Computed values

Q: What does optB88-vdW give for Sc4InN5 in C2/m?
A: The mean electron effective mass is 0.42 electron masses.

Q: What does SevenNet-l3i5 (machine-learned potential) give for Hg2SSe in Amm2 (remark: doubtful: it includes the strain energy of another functional's geometry)?
A: The formation energy is 0.06 eV per atom.

Experiment gives SiC (P63mc) an electronic permittivity of 6.7 (6H, 300 K), a refractive index of 2.6894 (6H, at 498 nm) and a size of the birefringence of 0.043 (6-layer polytype, at 589 nm, Thibault's sodium-light value).
Task: estimate the DFT-PBEsol result for moissanite-6H (silicon carbide).
Answer: mean electronic relative permittivity 7.232, long-wavelength refractive index (mean over directions) 2.689 and birefringence (extraordinary less ordinary index) 0.048

Q: What does DFT-PBE give for Mg2Dy3Mn13 in C2/m?
A: The lattice constant a is 8.847 Å, the lattice constant b is 5.176 Å, the lattice constant c is 12.39 Å and the β of the conventional cell is 102.9 °.